* MoWO6 [P4mm]: DFT (PBEsol) computed Eg^dir 0.155 eV
* wurtzite MgTe [P63mc]: SevenNet-0+D3(BJ) (machine-learned potential) C44 8.00 GPa
* Janus SnSSe: PBE+D3(BJ) Hill-averaged shear modulus GH 21.34 GPa, polycrystalline Young's modulus (Hill) 53.24 GPa, C11 113.5 GPa, C12 30.86 GPa, C13 15.50 GPa
* SnSb (tin antimonide) [P4/mmm], -0.75% [110] uniaxial strain: PBE+D3(BJ) computed energy gap 0.00 eV; vs measured: unstrained SnSb (alloy, R-3m): band gap = 0 eV (metallic, no gap)